DFT results

Formula, Symmetry, System, Theory, Remark, Result, experimental value
Cd2SeS, Pmn21, -, DFT-PBE, without LO-TO splitting, highest optical phonon frequency at Γ 262 1/cm, -
ScGa2AlN4, P3m1, "+3.6% biaxial strain in the (0001) plane, other dimensions held", DFT-r2SCAN, -, hole effective mass (harmonic mean over directions) 0.659 m_e, -
Bi2Te3, -, sheet, DFT-PBEsol, -, IP 5.41 eV, -
CdSnS2, P4/nmm, -, DFT (LDA), -, lowest ω_opt(Γ) (< 0 if imaginary) -46.57 1/cm, -
bcc elemental iron, -, +1.5% biaxial strain in the (111) plane, DFT-PBEsol, -, calculated band gap E_g 0.00 eV, "unstrained Fe (Im-3m): band gap 0 eV (a metal, no gap)"
Bi2AsSb3Se4Te5, -, "ultrathin sheet, +2.4% uniaxial strain along a shortest lattice vector", PBEsol+D3, doubtful, IP 4.89 eV, -
Cr6SiAs, Pm-3, -, DFT-PBE, doubtful, calculated band gap E_g 0.00 eV, -
InAlO3, P63/mmc, -, LAK, -, calculated minimum direct energy gap 3.482 eV, -
Co2Cu3Al3, P-6m2, -, SevenNet-l3i5 (machine-learned potential), -, formation energy from the elements -0.20 eV per atom, -
Zn3InGaO6, R3m, -1.5% uniaxial strain along [0001], PBE+D3(BJ), -, electron effective mass 0.17 m_e, unstrained Zn3InGaO6 (R-3m): electron mass 0.2 m_e (Seebeck coefficient against carrier density)
SrNaIn2, Fm-3m, -, WC, -, density of states within about 0.2 eV of the Fermi energy 0.528 states/eV per atom; mean carrier speed at the Fermi energy 8.028 10⁵ m/s, -
Hf2CSi, R-3m, -, DFT-PBE, -, atomic volume 15.6 A^3/atom, -